With HSE, we obtain for HfGa2Al3 [P-4m2] a theoretical band gap of 0.00 eV.

With rVV10, we obtain for a free-standing 2D crystal of ThNAt [P4/nmm] (N = 3 layers) a theoretical band gap of 2.48 eV.

Calculations on the (100) facet of Ag$_2$GeSSe$_2$ [Cmc2$_1$] (12.1 Å thick layer) with HISS yield a theoretical band gap of 2.11 eV.

Calculations on MnCu3Al4 [P4/mmm] with r²SCAN yield a theoretical band gap of 0.00 eV.

With GGA-PBEsol, we obtain for the (100) facet of Pd$_8$Nb [I4/mmm] (8.2 Å thick layer) a theoretical band gap of 0.00 eV.

Calculations on niobium-germanium [Cmcm] with BEEF-vdW yield a theoretical band gap of 0.00 eV. Experiment gives Nb3Ge (Pm-3n) a band gap of 0 eV (a metal, no gap).

Calculations on K2NbCl6 [P-3m1] with HISS+SOC yield a theoretical band gap of 0.00 eV.

With GGA-PBEsol, we obtain for the (0001) facet of Zn$_3$YMg$_3$ [P6$_3$/m] (6.8 Å thick layer) a theoretical band gap of 0.00 eV.

Calculations on Sn$_2$Co$_3$Sc$_2$ [Cm] with GGA-PBEsol yield a theoretical band gap of 0.00 eV.

Calculations on the (110) facet of InPd$_4$Y$_5$ [P4/mmm] (9.9 Å thick layer) with HSE yield a theoretical band gap of 0.00 eV.

Calculations on the (010) surface of Cd5S3Se2 [Imm2] (10.5 Å film) with HISS yield a theoretical band gap of 2.69 eV.

With GGA-PBEsol, we obtain for Zn$_5$FeSc$_6$ [Immm] a theoretical band gap of 0.00 eV.